Mo3Ti4 (Cm, no. 8), at 5 gigapascals
functional: r2SCAN
volume: 15.7 Å3/atom

Sn2HgMgP4 (I-4, no. 82)
functional: PBEsol+D3
volume: 24.5 Å3/atom

Cr2Sc2Ba3As2O5 (I4/mmm, no. 139), ε_biax = -1% in the (100) plane
functional: PET-OMat-S (machine-learned potential)
volume: 17.9 Å3/atom

MoZr2Ge6 (C222, no. 21)
functional: LDA
volume: 16.3 Å3/atom

Ag5Pd4 (C2/m, no. 12), ε_biax = +1.5% in the (001) plane
functional: PET-MAD-S 1.6 (machine-learned potential)
volume: 16.4 Å3/atom

tetragonal CHN, at 2 gigapascals
functional: r²SCAN+D3(BJ)
volume: 10.9 Å3/atom

Ti4Bi2NaCsO12 (Amm2, no. 38), ε_biax = -1.5% in the (001) plane
functional: PBEsol
volume: 13.5 Å3/atom

PbPt7 (Fm-3m, no. 225), ε_biax = -1% in the (110) plane
functional: SevenNet-0 (machine-learned potential)
volume: 16.5 Å3/atom

Co2NiTi (P4/mmm, no. 123), at 7.5 gigapascals
functional: SCAN
remark: doubtful
volume: 11.1 Å3/atom

chalcopyrite ZnGeP2 (I-42d, no. 122), ε_biax = -0.5% in the (110) plane
functional: r2SCAN
volume: 19.7 Å3/atom
lab value: unstrained ZnGeP2 (I-42d): volume 20.05 Å³/atom (diffraction)

wurtz-stannite CdCu2SiS4
functional: PBEsol
volume: 18.8 Å3/atom
lab value: volume 19.24 Å³/atom (diffraction)

C2H6ISb (Pbca, no. 61)
functional: r²SCAN+D3(BJ)
volume: 14.6 Å3/atom